DFT results

[rev-vdW-DF2] Ti-Pd-Zn compound Ti2PdZn [P4/mmm], (1 1 0) facet, 6.8-Å-thick slab: density of states within about 0.2 eV of the Fermi energy = 1.599 states/eV per atom
[GGA-PBEsol] Sc6Se3Te4S2, atomically thin sheet (remark: doubtful: the cell and its end members may not have kept one structure): alloy formation energy referenced to the corresponding Sc2SeTe2 and Sc2SeS2 sheets = 28.64 meV atom⁻¹
[PET-OMat-S (machine-learned potential)] In12P6As3BiSb2 [P1]: E_f = -0.2 eV per atom
[LDA] TiSi2-type TiGe2, (1 0 0) facet, 6.3-Å-thick slab: density of states within about 0.2 eV of the Fermi energy = 0.890 states/eV per atom
[GGA-PBEsol] ordered GaAs0.75P0.25 [P-43m]: calculated widest band gap in the vicinity of the Fermi level = 0.742 eV, calculated ε(lowest unoccupied) − ε(highest occupied) = 0.742 eV; vs experiment: GaAs0.75P0.25 (alloy, F-43m): band gap 1.72 eV (film, photoluminescence)
[GGA-PBE] Li5NCl2 [P2/m]: average nearest-neighbor distance around N (CN = 8) = 2.104 Å
[GGA-PBE] ordered Sc0.8Al0.2N [C2/m], Va(N)× defect (next to 1 Al and 5 Sc), cell size N_atoms = 30: calculated widest band gap in the vicinity of the Fermi level = 0.325 eV, calculated ε(lowest unoccupied) − ε(highest occupied) = 0.000 eV
[GGA-PBEsol] Ag-Au-In-Sn compound Ag7Au5In2Sn2 [I-42m]: density ρ = 12.70 g/cm3, average distance from each atom to its closest neighbor = 2.921 Å, lattice constant a = 5.905 Å, unit-cell edge length c = 16.55 Å, average nearest-neighbor distance around Ag (CN = 12) = 2.942 Å, average nearest-neighbor distance around Au (CN = 12) = 2.946 Å